- trigonal Ba₂LaFe₃O₉ (P3̄m1, no. 164), pressurized to 2.5 GPa: PET-OMat-S (machine-learned potential) volume 12 Å³ per atom
- tetragonal KNa₂CuO₂ (I4mm, no. 107): MACE-MPA-0 (machine-learned potential) volume 18 Å³ per atom
- monoclinic TiSiO₄ (P2, no. 3), -1.5% (001) biaxial strain: MACE-MPA-0+D3(BJ) (machine-learned potential) volume 15 Å³ per atom
- monoclinic MgCd₄O₅ (Cm, no. 8): PET-OMAD-S+D3(BJ) (machine-learned potential) volume 15 Å³ per atom
- tetragonal Sr₂PbTiO₆ (I4/m, no. 87): PBEsol volume 13 Å³ per atom
- cubic WO₃ (Pm3̄m, no. 221): revTPSS volume 14 Å³ per atom [observed: WO3 (P21/c): volume = 13.24 Å³/atom (diffraction)]
- hexagonal KSr₂AsI₂ (P6̄m2, no. 187): PBEsol volume 37 Å³ per atom
- trigonal Ga₃NPAs (P3m1, no. 156): LDA volume 18 Å³ per atom
- ilmenite ZnSnO₃: PBEsol+D3(BJ) volume 11 Å³ per atom
- orthorhombic SnPbGe₂ (Pmn2₁, no. 31), -3% (001) biaxial strain: PBEsol volume 29 Å³ per atom
- trigonal IrPtCu (P3m1, no. 156): PBEsol volume 14 Å³ per atom
- trigonal CaNiZnF₆ (P3̄1c, no. 163): PBE+U volume 13 Å³ per atom
- hexagonal InTe (P6₃/mmc, no. 194): r²SCAN+D3(BJ) volume 36 Å³ per atom [observed: InTe (Fm-3m): volume = 29.22 Å³/atom (diffraction)]
- orthorhombic Ti₂Ta₂Ru₅Al (Amm2, no. 38), uniaxial strain ε = +2% along [001]: MACE-MPA-0 (machine-learned potential) volume 15 Å³ per atom
- tetragonal InGaAl₂N₄ (P4̄2m, no. 111), uniaxial strain ε = -2% along [100]: PET-OMat-S (machine-learned potential) volume 12 Å³ per atom
- SiO2 (P6222), +1% biaxial strain in the (0001) plane: Vashishta (force field) volume 13 Å³ per atom [observed: unstrained SiO2 (P6222): volume = 13.23 Å³/atom (diffraction)]